First-principles data

At the MS2 level, wurtzite cadmium(II) telluride (P63mc, #186) shows a polycrystalline shear modulus in the Voigt-Reuss-Hill approximation of 13.79 GPa, an E_VRH of 37.17 GPa, a second-order elastic constant C11 of 60.05 GPa, a second-order elastic constant C12 of 33.49 GPa and a second-order elastic constant C13 of 27.12 GPa. Experiment gives CdTe (F-43m) a shear modulus of 14.2 GPa. Experiment gives CdTe (phase not stated) a Young's modulus of 35.9 GPa (polycrystal, 77 K, hot-pressed Irtran). At the GFN1-xTB (tight binding) level, AlAs3GaIn (P3m1, #156) shows a polycrystalline shear modulus in the Voigt-Reuss-Hill approximation of 18.47 GPa, an E_VRH of 50.27 GPa, a second-order elastic constant C11 of 92.92 GPa, a second-order elastic constant C12 of 45.20 GPa, a second-order elastic constant C13 of 42.25 GPa and a second-order elastic constant C33 of 97.20 GPa. At the SevenNet-l3i5+D3(BJ) (machine-learned potential) level, HO (P41212, #92) shows a polycrystalline shear modulus in the Voigt-Reuss-Hill approximation of 12.35 GPa, an E_VRH of 29.83 GPa, a second-order elastic constant C11 of 76.65 GPa, a second-order elastic constant C12 of 17.61 GPa, a second-order elastic constant C13 of 9.76 GPa and a second-order elastic constant C33 of 7.96 GPa. At the MACE-MPA-0 (machine-learned potential) level, B1 yttrium(III) nitride shows a polycrystalline shear modulus in the Voigt-Reuss-Hill approximation of 120.8 GPa, an E_VRH of 288.7 GPa, a second-order elastic constant C11 of 306.7 GPa, a second-order elastic constant C12 of 83.54 GPa and a second-order elastic constant C44 of 127.3 GPa. According to DFT (PBEsol), Ba2LaNbO6 (C2/m, #12) has a polycrystalline shear modulus in the Voigt-Reuss-Hill approximation of 42.91 GPa, an E_VRH of 116.0 GPa, a Hill-averaged Poisson ratio of 0.351, a speed of sound (longitudinal, polycrystalline) of 5.439 km s⁻¹ and a transverse sound velocity v_t of the polycrystalline aggregate of 2.603 km s⁻¹. According to PET-MAD-S 1.6 (machine-learned potential), omeiite (As2Os) has a polycrystalline shear modulus in the Voigt-Reuss-Hill approximation of 134.0 GPa, an E_VRH of 315.1 GPa, a Hill-averaged Poisson ratio of 0.176, a speed of sound (longitudinal, polycrystalline) of 5.585 km s⁻¹, a transverse sound velocity v_t of the polycrystalline aggregate of 3.502 km s⁻¹ and a Debye temperature derived from elastic moduli of 444.5 K. According to PET-OMat-S (machine-learned potential), Ga3P2Sb (I-4m2, #119) (lattice parameters set to Ga3As2Sb values) has a polycrystalline shear modulus in the Voigt-Reuss-Hill approximation of 34.48 GPa, an E_VRH of 80.63 GPa, a second-order elastic constant C11 of 89.88 GPa, a second-order elastic constant C12 of 8.50 GPa, a second-order elastic constant C13 of 24.15 GPa and a second-order elastic constant C33 of 72.19 GPa. At the DFT (PBE) level, Ga3SbPAs (P3m1) (remark: doubtful) shows a polycrystalline shear modulus in the Voigt-Reuss-Hill approximation of 34.82 GPa, an E_VRH of 86.82 GPa, a second-order elastic constant C11 of 105.0 GPa, a second-order elastic constant C12 of 36.75 GPa, a second-order elastic constant C13 of 26.76 GPa and a second-order elastic constant C33 of 123.6 GPa. At the SevenNet-0 (machine-learned potential) level, ordered Cd0.875Hg0.125Te (Cm, #8) shows a polycrystalline shear modulus in the Voigt-Reuss-Hill approximation of 9.98 GPa and an E_VRH of 27.32 GPa. At the MACE-MPA-0 (machine-learned potential) level, Al (Fm-3m) shows a polycrystalline shear modulus in the Voigt-Reuss-Hill approximation of 27.56 GPa, an E_VRH of 74.33 GPa, a second-order elastic constant C11 of 115.0 GPa, a second-order elastic constant C12 of 65.06 GPa, a second-order elastic constant C44 of 29.42 GPa and a Hill-averaged Poisson ratio of 0.348. In experiments on Al (Fm-3m), the shear modulus is 26.1 GPa, the Young's modulus is 70 GPa (bulk), the C11 is 108.2 GPa (fcc), the C12 is 62.2 GPa (fcc, single crystal, 298 K), the C44 is 28.5 GPa (single crystal, 293 K, ultrasonic) and the Poisson's ratio is 0.33 (>99.5% pure). At the PET-OMat-S (machine-learned potential) level, S2SeSn3 (P-3m1, #164) shows a polycrystalline shear modulus in the Voigt-Reuss-Hill approximation of 23.89 GPa, an E_VRH of 62.32 GPa, a second-order elastic constant C11 of 84.73 GPa, a second-order elastic constant C12 of 31.56 GPa, a second-order elastic constant C13 of 44.20 GPa and a second-order elastic constant C33 of 68.07 GPa. According to PET-OMat-S (machine-learned potential), ordered ZnGe0.5Si0.5N2 (Pc, #7) has a polycrystalline shear modulus in the Voigt-Reuss-Hill approximation of 104.6 GPa and an E_VRH of 261.9 GPa.